DFT results

compound, space group, theory, result, measured
Ti4W2Ge3C3, "C2/c, No. 15", r2SCAN, DOS at E_F 0.48 per eV per atom, -
Y2Fe2Ni15, "R-3m, No. 166", r2SCAN, Drude plasma frequency 3.22 eV; √⟨v_F²⟩ 2.26 ×10⁵ m/s; ρ_0 × λ 15.0 ×10⁻¹⁶ Ω m²; minimum plasma frequency 3.19 eV; largest principal plasma frequency 3.30 eV; ρλ product along the best axis 12.7 ×10⁻¹⁶ Ω m², -
MnSi(BO3)2, "R-3, No. 148", r2SCAN+U, d ln μ/d ln V of the magnetic moment μ 0.03; bulk modulus B 169 GPa, -
Ca3LaPt4, "P4/mmm, No. 123", r2SCAN, absorptive part of the interband relative permittivity at 0.5 eV 23; absorptive part of the interband relative permittivity at 0.75 eV 13; absorptive part of the interband relative permittivity at 1 eV 22; absorptive part of the interband relative permittivity at 1.25 eV 30; absorptive part of the interband relative permittivity at 1.5 eV 29; absorptive part of the interband relative permittivity at 2 eV 18, -
Mg5In6, "C2/m, No. 12", r2SCAN, enthalpy of formation -0.07 eV per atom, -
K4Fe3F12, "C2/m, No. 12", r2SCAN+U, net magnetization 0.32 μ_B/atom, "K4Fe3F12 (R-3m): net moment = 0.285 μB/atom (at 10 K, by magnetisation and neutron diffraction, on a powder)"
MnSbO2(PO4), "Pbcn, No. 60", r2SCAN+U, ΔE_hull 49 meV/atom; density ρ 5.22 g/cm3; energy of formation including the spin-orbit interaction -2.075 eV per atom, -
MgVRhIr, "F-43m, No. 216", r2SCAN, real dielectric function ε_1(633 nm) 3.6; imaginary dielectric function ε_2(633 nm) 25, -
NaCmI4, "P-1, No. 2", r2SCAN+rVV10, net magnetic moment 0.00 μB per formula unit, -
LaNi4B, "P6/mmm, No. 191", r2SCAN, absorptive part of the interband relative permittivity at 3 eV 15; absorptive part of the interband relative permittivity at 5 eV 8.0, -
Ga2Te5 (digallium pentatelluride), "C2/m, No. 12", r2SCAN+rVV10, pressure coefficient of the band gap dE_g/dP -137 meV/GPa; computed band gap volume deformation potential 2.61 eV; computed a_V (lowest direct gap) 2.87 eV; bulk modulus B 19.1 GPa, -
RbFeNpN3, "P-1, No. 2", r2SCAN, ΔE_hull 12 meV/atom; cohesive energy E_c 4.75 eV per atom; density ρ 6.30 g/cm3; energy of formation including the spin-orbit interaction -0.747 eV per atom, -
CaZrAs, I4/mmm, r2SCAN, DOS at E_F 0.67 per eV per atom, -
Ta8Al7, "P42/mnm, No. 136", r2SCAN, absorptive part of the interband relative permittivity at 3 eV 17; absorptive part of the interband relative permittivity at 5 eV 11, -
Mn3Fe5O12, P1, r2SCAN+U shifted to the HSE06 gap, computed blueshift of the absorption onset from the bandgap 0.02 eV; direct absorption onset at α = 10 μm⁻¹ 3.18 eV; α at 589 nm (direct transitions only) 0.00 per μm; limiting efficiency of a 0.5-micrometre-thick solar cell based on the direct absorption spectrum 17.4 %, -
Mg3Rh2ZnIn3, "P-62m, No. 189", r2SCAN, real dielectric function ε_1(633 nm) -9.4; imaginary dielectric function ε_2(633 nm) 16, -